TaV2MoSe6 (R3) | GGA-PBEsol (remark: doubtful) | magnetic moment 0.27 μB/atom
Eu5Au2Sb (I4/mcm) | PBE+U | magnetic moment 4.61 μB/atom
Fe4Co3Ni (I4/mmm), +2.4% biaxial strain in the (100) plane | LDA (VWN) | magnetic moment 2.12 μB/atom
Fe3Ni2 (C2/m), -0.75% uniaxial strain along [001] | GGA-PBE | magnetic moment 1.81 μB/atom; vs experiment: unstrained Fe0.6Ni0.4 (alloy, Fm-3m): saturation moment per atom = 1.78 μB (magnetisation)
LiMnO2 (Pmmn) | LAK | magnetic moment 0.00 μB/atom
Co (cobalt) (Fm-3m) | GGA-PBEsol | magnetic moment 1.61 μB/atom; vs experiment: saturation moment per atom = 1.7 μB (close-packed cubic)
A15 vanadium-gallium (Pm-3n), +0.75% uniaxial strain along [001] | GGA-PBE | magnetic moment 0.15 μB/atom
Cd2MnNb2O8 (C2/c) | r²SCAN | magnetic moment 0.00 μB/atom
Co3Pt2Cu3 (P-4m2) | GGA-PBEsol | magnetic moment 0.75 μB/atom
Fe5Co3 (Im-3m) | GGA-PBEsol | magnetic moment 2.28 μB/atom
Rb3CrF6 (I4/mmm) | GGA-PBE | magnetic moment 0.30 μB/atom
LaFeO3 (lanthanum ferrite) (R-3c), at 12 GPa | GGA-PBEsol | magnetic moment 0.53 μB/atom; vs experiment: LaFeO3 (orthorhombic perovskite, Pnma) at ambient pressure: saturation moment per atom = 0.0088 μB (single crystal, in a saturating field, weak ferromagnetic moment of canted antiferromagnet, bulk)
Zr6Co16Si7 (Fm-3m) | GGA-PBE | magnetic moment 0.00 μB/atom
MoWFe2Ga4Ge4 (I-42m) | r²SCAN | magnetic moment 0.47 μB/atom
Mn2FeSb (F-43m) | GGA-PBEsol (remark: doubtful) | magnetic moment 0.75 μB/atom
cubic perovskite KMnF3 (Pm-3m), +2% biaxial strain in the (001) plane | GGA-PBEsol | magnetic moment 0.00 μB/atom
Fe2Co3PtNi2 (Pmmm), -3% biaxial strain in the (001) plane | r²SCAN | magnetic moment 1.60 μB/atom
Gd3CuSiS7 (P63) | PBE+U | magnetic moment 1.75 μB/atom
alpha-sodium manganese dioxide | HSE06 (remark: not the ground state) | magnetic moment 1.00 μB/atom
Cr2Se3 (R-3) | r²SCAN | magnetic moment 0.00 μB/atom
NiSb (nickel antimonide) (P63/mmc), on the lattice of PdSb | GGA-PBE | magnetic moment 0.00 μB/atom
rutile molybdenum dioxide (P42/mnm) | HSE06 | magnetic moment 0.67 μB/atom
Nb5Mn5Si6 (P31m), at 6 GPa | WC | magnetic moment 0.47 μB/atom
Sb2FeGaO6 (R3), -3% biaxial strain in the (0001) plane | GGA-PBEsol | magnetic moment 0.50 μB/atom